First-principles data

Crystal	Space group	System	experimental value	Functional	Remark	Result
YCo4B	P6/mmm	-	ordered moment 0.6 μB (powder, for Co, neutron diffraction)	GGA-PBE	-	maximum spin magnetic moment on a single atom 1.660 μ_B
NdO6PbTaZn	#216	pressure: 20 GPa	-	LAK	-	maximum spin magnetic moment on a single atom 2.947 μ_B
spinel CoCr2O4	#227	-	-	GGA-PBE	-	maximum spin magnetic moment on a single atom 2.980 μ_B
MgMn3Cr4O12	Im-3	-	-	r²SCAN	-	maximum spin magnetic moment on a single atom 3.840 μ_B
Cd3MgMnO6	#167	-	-	r²SCAN	-	maximum spin magnetic moment on a single atom 2.910 μ_B
LuNaNi6O8	#1	-	-	r²SCAN	-	maximum spin magnetic moment on a single atom 0.990 μ_B
beta-MnO2	#136	-	ordered moment 2.34 μB (rutile, for Mn, neutron scattering)	GGA-PBE	not the ground state	maximum spin magnetic moment on a single atom 2.557 μ_B
Ba3Cr2F2O5	#139	-	-	PBE+U	-	maximum spin magnetic moment on a single atom 2.860 μ_B
ilmenite-type MgMnO3	-	-	ordered moment 2.527 μB (for Mn, 3 K, powder neutron diffraction)	r²SCAN	-	maximum spin magnetic moment on a single atom 2.796 μ_B
CrF7Sb	#11	-	-	PBE+U	-	maximum spin magnetic moment on a single atom 3.770 μ_B
Fe2Ga2SiO8	C2/m	-	-	PBE+U	-	maximum spin magnetic moment on a single atom 4.320 μ_B
MnS	R-3m	-	MnS (α, Fm-3m): ordered moment 5 μB (for Mn, low temperature, neutron diffraction)	PBE0	-	maximum spin magnetic moment on a single atom 4.386 μ_B
HfVN2	P4/mmm	spins alternating (100) planes	-	GGA-PBEsol	doubtful	maximum spin magnetic moment on a single atom 1.341 μ_B
S3TeTi2	#156	with the lattice vectors of Mo2S3Te	-	vdW-DF-cx	-	maximum spin magnetic moment on a single atom 0.006 μ_B
L12 Ni3Pd	-	-	-	WC	-	maximum spin magnetic moment on a single atom 0.710 μ_B; Poisson's ratio (Hill) 0.318; polycrystalline longitudinal sound velocity 5.931 km/s; transverse elastic wave velocity in the polycrystal 3.063 km/s; Debye temperature ΘD from the average sound velocity 451.5 K
CrLiS2	#12	ε_[001] = -0.5%, uniaxial	unstrained CrLiS2 (P-3m1): ordered moment 2.26 μB (for Cr, powder neutron diffraction)	GGA-PBEsol	-	maximum spin magnetic moment on a single atom 2.656 μ_B; strain energy Es 0.142 meV per atom; uniaxial stress (tension positive) -0.490 GPa
As6Ca5Fe2	#55	-	-	GGA-PBE	-	maximum spin magnetic moment on a single atom 2.830 μ_B
BiCuMn2Te4	#8	(010) biaxial strain, ε = +3%	-	GGA-PBE	-	maximum spin magnetic moment on a single atom 4.168 μ_B; strain energy Es 9.463 meV per atom; mean in-plane normal stress in the tension-positive convention 1.583 GPa
NbS8VW2	#156	-	-	vdW-DF2	-	maximum spin magnetic moment on a single atom 0.848 μ_B
triclinic NiO6V2	-	ε_[001] = -1%, uniaxial	-	GGA-PBEsol	-	maximum spin magnetic moment on a single atom 1.375 μ_B; strain energy Es 0.495 meV per atom; uniaxial stress (tension positive) -1.502 GPa
GeNa2O5V	#129	-	-	PBE+U	-	maximum spin magnetic moment on a single atom 1.040 μ_B
Al2NiTi	#225	pressure: 4.5 GPa	-	GGA-PBE	doubtful	maximum spin magnetic moment on a single atom 0.002 μ_B
NaO3RbV	#63	-	-	r²SCAN	-	maximum spin magnetic moment on a single atom 1.040 μ_B
O5PbSbV	#2	-	-	r²SCAN	-	maximum spin magnetic moment on a single atom 0.000 μ_B